First-principles data

Q: What does r²SCAN+rVV10 give for GdUH2I4 in P-6m2, #187 (300 K)?
A: The lattice thermal conductivity is 5.5 W m-1 K-1, the lattice thermal conductivity without isotope scattering is 5.6 W m-1 K-1, the κph with boundary scattering for 100 nm grains is 3.6 W m-1 K-1, the phonon thermal diffusivity Dph is 4.6 mm²/s, the volumetric heat capacity at constant volume is 1.20 MJ/(m³ K) and the Cv-weighted anharmonic phonon linewidth as % of frequency is 1.3.

Q: What does r2SCAN give for La2HfN2S2 in I4/mmm, #139 (remark: has imaginary modes)?
A: The largest imaginary phonon frequency is -164 cm^-1, the upper limit of the phonon spectrum is 843 cm^-1 and the maximum ωLO(Γ) is 663 cm^-1.

Task: estimate the HSE06+SOC result for hole transport in monoclinic KYW2O8 (remark: The holes are so heavy that they may hop rather than move in bands, which the calculation assumes).
Answer: Seebeck coefficient α for a doping density of 1e+18/cm³ at 300 K 743 μV/K, Seebeck coefficient α for a doping density of 1e+19/cm³ at 300 K 544 μV/K, Seebeck coefficient α for a doping density of 1e+20/cm³ at 300 K 346 μV/K and Seebeck coefficient α for a doping density of 1e+21/cm³ at 300 K 149 μV/K

Task: estimate the r2SCAN result for AlTa2O6 in P4_2/mnm, #136.
Answer: cohesive energy with SOC 7.03 eV atom⁻¹

Q: What does r²SCAN+U give for Sr3CaMnO6 in R-3c, #167?
A: The formation energy from the elements is -2.91 eV atom⁻¹.

Q: What does r²SCAN+U+rVV10 give for Co(BF4)2 in C2/c, #15?
A: The energy above the hull (EAH) is 11 meV atom⁻¹ and the mass per unit volume is 3.09 g cm⁻³.

Task: estimate the r²SCAN+SOC result for monoclinic Pt3Si (remark: The undoped crystal's own electrons and holes change the coefficient by 10 μV/K or more up to 10²¹ per cm³ at 300 K, up to 10²¹ at 600 K and up to 10²¹ at 900 K, and the second set's often at heavier doping and lower temperature too. Those values hang on the overlap, and on giving electrons and holes the same relaxation time).
Answer: undoped Seebeck coefficient along the third-best conducting direction at 300 K 17 μV/K, undoped Seebeck coefficient along the third-best conducting direction at 600 K 29 μV/K and undoped Seebeck coefficient along the third-best conducting direction at 900 K 27 μV/K

Q: What does r2SCAN give for Ga2Se2S in Cc, #9?
A: The u_rms(Ga) along a at 298 K is 0.109 Å, the rms vibrational amplitude of Ga in the b direction at 298 K is 0.108 Å, the rms thermal displacement of Ga atoms parallel to c at 298 K is 0.103 Å, the u_rms(Se) along a at 298 K is 0.122 Å, the rms vibrational amplitude of Se in the b direction at 298 K is 0.110 Å and the rms thermal displacement of Se atoms parallel to c at 298 K is 0.130 Å.

Q: What does r²SCAN+rVV10 give for Ba2NiZrS5 in Cmc2_1, #36 (remark: without LO-TO splitting)?
A: The top zone-centre optical mode is 333 cm^-1.

Task: estimate the r²SCAN+rVV10 result for BiScSe3 in P2_1/m, #11 (300 K).
Answer: median velocity of phonons carrying heat along the best-conducting direction 1.3 km/s and median lifetime of heat-carrying phonons along the direction of highest thermal conductivity 10 ps

Experiment gives Mg4Ir7As6 (Im-3m) a volume of 15.53 Å³/atom (diffraction).
Q: What does r2SCAN give for Mg4Ir7As6 in Im-3m, #229?
A: The volumetric expansion from zero-point vibrations relative to the static lattice is 0.39 % of volume, the V(300 K) is 15.89 Å^3/atom, the theoretical density at a temperature of 300 K is 11.63 g cm⁻³, the B_static is 173 GPa, the bulk modulus of elasticity at 0 K is 170 GPa and the bulk modulus of elasticity at 300 K is 165 GPa.

Task: estimate the r2SCAN result for the ruthenium 3d core state in marcasite-type RuAs2 in Pnnm, #58 (reference: ruthenium, in space group 194).
Answer: core-level binding energy referenced to the VBM 279.51 eV, core-level shift -0.49 eV, initial-state contribution to the binding energy shift -0.99 eV and core-hole screening contribution to the binding energy shift 0.51 eV